Cd2Hg2S3Se in P3m1, -1% biaxial strain in the (10-10) plane
functional: DFT-PBE
cell volume per atom: 27.1 Å³/atom

ZrHf2S6 in #164, ε_[1-100] = +0.75%, uniaxial
functional: r2SCAN+D3(BJ)
cell volume per atom: 22.6 Å³/atom

lithium hydroxide in #160, ε_[0001] = -3%, uniaxial
functional: DFT-PBEsol
cell volume per atom: 7.3 Å³/atom
measured: unstrained LiOH (P4/nmm): volume 9.08 Å³/atom (diffraction)

Ge2SbAlTe5 in #156
functional: rVV10
cell volume per atom: 29.8 Å³/atom

α-cesium tin iodide in #221
functional: DFT-PBE
cell volume per atom: 50.1 Å³/atom
measured: CsSnI3 (Pnma): volume 43.59 Å³/atom (300 K, diffraction)

ZnHgSTe in #160, at 4 GPa
functional: DFT-r2SCAN
cell volume per atom: 25.4 Å³/atom

GaIn2NAs2 in #156
functional: DFT-PBE
cell volume per atom: 23.1 Å³/atom

Ta2LiRbO6 in #38
functional: DFT-PBE
cell volume per atom: 13.1 Å³/atom